rhombohedral Co₃Au₃Sn₂ [R3̄m, No. 166], in the unit cell of Co₃Cu₃Sn₂ by DFT-PBEsol → calculated band gap 0.00 eV
rhombohedral AuAg₂CuIn [R3m, No. 160], pressure: 6 GPa by DFT (LDA) → calculated band gap 0.00 eV
hexagonal Al₂SeS [P6̄m2, No. 187] by GW (G₀W₀@PBEsol) → calculated band gap 2.15 eV
cubic Cd₂AlO₄ [Fd3̄m, No. 227] by SCAN → calculated band gap 0.00 eV
BCT-ZnO, pressure: 1.5 GPa by HSE06@PBE → calculated band gap 2.62 eV; vs experimental value: ZnO (phase not stated): band gap 3.4 eV (intrinsic, undoped)
trigonal HfSSe [P3m1, No. 156], -0.5% biaxial strain parallel to (0001) by GW (G₀W₀@PBE) → calculated band gap 1.18 eV
orthorhombic YScGaN₃ [Imm2, No. 44] by r²SCAN0 → calculated band gap 3.07 eV
cubic PdSi [P2₁3, No. 198], in the unit cell of CoSi by DFT-PBE → calculated band gap 0.00 eV; vs experimental value: unstrained PdSi (B31, Pnma): band gap 0 eV (a metal, no gap)
trigonal Sn₂CdS₃ [P3̄m1, No. 164] by LDA+SOC → calculated band gap 0.17 eV
enargite-type Cu₃PSe₄, -0.5% biaxial strain parallel to (100) by DFT-PBEsol (remark: doubtful: the gap is so narrow that the bands may be crossed or inverted) → calculated band gap 0.02 eV; vs experimental value: Cu3PSe4 (Pmn21): optical gap 1.4 eV (at room temperature, by diffuse reflectance, on a powder)
cubic K₂SnCl₆ [Fm3̄m, No. 225], uniaxial strain ε = +2.4% along [110] by DFT (LDA) → calculated band gap 2.03 eV
Ga4Al2P3Sb3 [P-4m2], +1.2% uniaxial strain along [110] by PW91 → calculated band gap 0.23 eV